How well do first-principles methods describe C4H16Cd2O15S (C2/c)?

Volume
- experiment: 10.06 Å³/atom (295 K, diffraction)
- calculated, r2SCAN+rVV10: 9.34 Å³/atom